Task: estimate the r2SCAN result for the potassium nickel sulfide KNi2S2 [#139].
Answer: bulk modulus 49 GPa

Task: estimate the HSE06 result for corundum-type indium sulfide.
Answer: theoretical band gap 1.4 eV
In experiments on In2S3 (beta, tetragonal, I41/amd), the band gap is 2.0 eV (single crystal, optical absorption).

Q: What does PBEsol+DMFT at 600 K with U = 5.6 eV and a fixed double counting give for Fe5Co6Si [Immm] (u: 5.6, double counting: fixed, bands: pbesol, kelvin: 600)?
A: The magnetic ions' share of the states at the poorer edge of the gap by DMFT, taken as 0 if there is no gap or a wide band sets it is 0.00 %.

Q: What does r2SCAN give for the tetragonal ruthenium sesquisilicide (102) surface (remark: may be polar)?
A: The surface energy is 1.8 J/m².

Q: What does r2SCAN give for YAG (YAG)?
A: The shear modulus is 113 GPa and the Young's modulus is 283 GPa.
Measurements on it find a shear modulus of 113 GPa and a Young's modulus of 284 GPa (ceramic).

Q: What does HSE06 give for distrontium germanide (Sr2Ge) [#225]?
A: The theoretical least direct gap is 0.76 eV and the theoretical band gap with spin-orbit coupling is 0.75 eV.

Q: What does HSE06 give for Cd5TeS4 [#82]?
A: The theoretical least direct gap is 1.91 eV and the theoretical band gap with spin-orbit coupling is 1.79 eV.
When CdS0.8Te0.2 (alloy) is measured, the optical gap is 2.0 eV (film, direct allowed transition, Tauc plot). When CdS0.8Te0.2 (alloy, wurtzite, P63mc) is measured, the optical gap is 2.0 eV (film, direct allowed transition, optical transmission).

Q: What does r2SCAN give for Rb2SbF5 [Cmcm]?
A: The density is 4.32 g/cm³, the energy above competing phases is -57 meV/atom and the cohesive energy is 3.88 eV/atom.

Task: estimate the r2SCAN result for the barium strontium oxide Ba4SrO5 [#166].
Answer: theoretical band gap 2.5 eV

Q: What does r2SCAN give for the barium mercury oxide BaHgO2 [#166]?
A: The magnetic moment is 0.0 μB per atom.

Task: estimate the r2SCAN+DMFT at 600 K with a fixed double counting, paramagnetic result for the titanium osmium germanide TiOsGe [#46].
Answer: paramagnet's gap by DMFT 0.0 eV, mass enhancement by DMFT 1.07, instantaneous local moment by DMFT 1.557 μB and lasting local moment by DMFT 0.09 μB

Q: What does r2SCAN give for Ti4Ta2C5 [C2] (no spin)?
A: The volume is 11 Å³ per atom.

Task: estimate the r2SCAN result for the uranium copper phosphide UCuP2 [#139].
Answer: density 8.86 g/cm³, energy above competing phases 21 meV/atom, cohesive energy 4.83 eV/atom and states at Fermi level 0.65 per eV per atom
When UCuP2 (tetragonal) is measured, the density is 9.01 g/cm³.

Task: estimate the the RPA on formation and cohesion (on r2SCAN's orbitals) result for Ba3As2P [P-62m].
Answer: cohesive energy by the RPA 3.63 eV per atom and formation energy by the RPA -1.24 eV per atom

Task: estimate the HSE06 result for the cesium cobalt fluoride Cs2CoF5 [#65].
Answer: largest atomic moment 3.16 μB, magnetisation 0.00 T and lead of parallel spins over the best other order -47 meV per magnetic atom

Q: What does r2SCAN+rVV10 give for SbTeBr [#156]?
A: The density is 5.50 g/cm³, the energy above competing phases is -26 meV/atom and the cohesive energy is 2.65 eV/atom.

Task: estimate the HSE06 result for the sodium strontium phosphide NaSrP [#189].
Answer: theoretical band gap 2.0 eV

Q: What does r2SCAN give for P2-NaCoO2 [P63/mmc]?
A: The shear modulus is 96 GPa and the Young's modulus is 239 GPa.

Q: What does r2SCAN give for the (001) surface plane of sodium aluminum phosphide NaAlP [#12]?
A: The surface energy is 0.3 J/m².

Task: estimate the r2SCAN+rVV10 result for scheelite-type CaMoO4 [I41/a].
Answer: theoretical least direct gap 3.78 eV
In the lab, CaMoO4 (I41/a) shows a band gap of 3.87 eV (powder, optical band gap).

Task: estimate the HSE06 result for AgBiSBr2 [#63].
Answer: theoretical least direct gap 1.35 eV and theoretical band gap with spin-orbit coupling 1.00 eV

Q: What does the RPA on formation and cohesion (on r2SCAN's orbitals) give for Ca4Al2Si2O11 [C2]?
A: The cohesive energy by the RPA is 5.89 eV per atom and the formation energy by the RPA is -3.33 eV per atom.

Q: What does r2SCAN give for Y3Rh2Cu [P-3m1]?
A: The theoretical band gap is 0.0 eV.

Q: What does derived from a Pourbaix diagram (r2SCAN, with tabulated energies of ions and oxides) give for the Mn-Co-Ga compound Mn6Co5Ga [#156]?
A: The largest driving force per Co atom to decompose in water at pH 14 from −0.2 to 0.2 V is 2.647 eV.